Computed values

TaVN2 in P-6 by PBEsol -> lattice constant a 5.035 Å, lattice constant c 5.628 Å, density 10.48 g/cm³, mean distance to the nearest neighbour 1.973 Å, shortest distance from V to its first shell of neighbours 1.902 Å, longest distance from V to its first shell of neighbours 2.086 Å
cubic K2SnCl6 in Fm-3m by PBEsol -> volume 27.1 Å³ per atom [experiment: volume = 27.64 Å³/atom (diffraction)]
ordered Sn₀.₁Si₀.₄Ge₀.₅ in No. 160, -2% isotropic strain within the (0001) plane by PBEsol -> density of states within about 0.2 eV of the Fermi level 0.101 states/eV per atom, energy relative to the unstrained cell 9.565 meV/atom, mean in-plane stress, positive in tension -3.413 GPa
ordered InSb₀.₂₅P₀.₇₅ in No. 215, +2.4% isotropic strain within the (001) plane by LAK -> energy relative to the unstrained cell 7.933 meV/atom, mean in-plane stress, positive in tension 1.834 GPa
Na₂MgSi₂O₆ in No. 148 by MACE-MPA-0 (machine-learned potential) -> shear modulus (Hill average) 32.39 GPa, Young's modulus (Hill average) 81.40 GPa, elastic constant C11 136.7 GPa, elastic constant C12 32.31 GPa, elastic constant C13 14.51 GPa, elastic constant C33 111.2 GPa
IrCuAl₆ in No. 187 by LDA -> calculated band gap 0.00 eV
BaCaTi₂O₆ in No. 123, +3% isotropic strain within the (110) plane by PBE -> calculated band gap 1.57 eV
ordered Mg₀.₅Zn₀.₅O in No. 8, pressure: 6 GPa by PBE+D3(BJ) -> hole mass (harmonic mean over directions) 0.919 m_e
InGa₄AlN₆ in No. 156 by MACE-MPA-0 (machine-learned potential) -> volume 12.2 Å³ per atom
Sr₃ZrSn₂O₉ in No. 65, +2% isotropic strain within the (010) plane by PBEsol -> mean in-plane stress, positive in tension 5.608 GPa
ordered Hg₀.₅Zn₀.₅S in No. 156, -1.5% uniaxial deformation along [11-20] by PBEsol (remark: without LO-TO splitting) -> top optical phonon 327 cm⁻¹
Sr₂TiPbO₆ in No. 123 by PBEsol -> shear modulus (Hill average) 83.09 GPa, Young's modulus (Hill average) 207.1 GPa, elastic constant C11 270.4 GPa, elastic constant C12 69.79 GPa, elastic constant C13 67.78 GPa
cubic perovskite CaTiO₃ by AM05 -> energy of formation -3.30 eV per atom [experiment: CaTiO3 (Pnma): formation enthalpy = -1658.5 kJ/mol (298 K)]
InGa₄AlAs₆ in No. 146 by PET-OMat-S+D3(BJ) (machine-learned potential) -> lowest optical phonon at the zone centre (negative if imaginary) 47.89 cm⁻¹
BiSc3SeTe5, sheet by HSE03 (remark: doubtful) -> ionization potential 5.26 eV
CdHgAsCl in No. 156, pressure: 0.5 GPa by LDA -> calculated band gap 0.00 eV
ordered W₀.₅Mo₀.₅Te₂ in No. 164, +0.75% isotropic strain within the (0001) plane by rev-vdW-DF2 -> strain normal to the (0001) plane -0.378 %
PbGe in No. 186, pressure: 4.5 GPa by r2SCAN -> enthalpy relative to the NiAs type structure 61.16 meV/atom
W₃Mo₄ in No. 160, uniaxial ε_[0001] = +1.5%, ε⊥ = 0 by PBEsol -> density of states within about 0.2 eV of the Fermi level 0.538 states/eV per atom, energy relative to the unstrained cell 4.510 meV/atom, uniaxial stress, positive in tension 6.407 GPa
rock-salt NaCl in Fm-3m by HSE06 -> calculated band gap 6.57 eV [experiment: band gap = 8.97 eV]
In₂GaBi₃ in No. 44 by PBEsol -> bulk modulus 38 GPa
TaNiGeSi in No. 31 by PET-OMat-S (machine-learned potential) -> volume 14.8 Å³ per atom
MnCoAgSn in No. 216, uniaxial ε_[111] = +1.6%, ε⊥ = 0 by PBEsol -> density of states within about 0.2 eV of the Fermi level 0.818 states/eV per atom, mean Fermi velocity 3.651 10⁵ m/s, spin polarisation near the Fermi level -39.45 %, largest spin moment on one atom 3.482 μB
VWN₂ in No. 123, cell parameters taken from TiWN₂ by PBE -> density of states within about 0.2 eV of the Fermi level 0.755 states/eV per atom, mean Fermi velocity 4.107 10⁵ m/s, spin polarisation near the Fermi level 18.47 %, largest spin moment on one atom 1.145 μB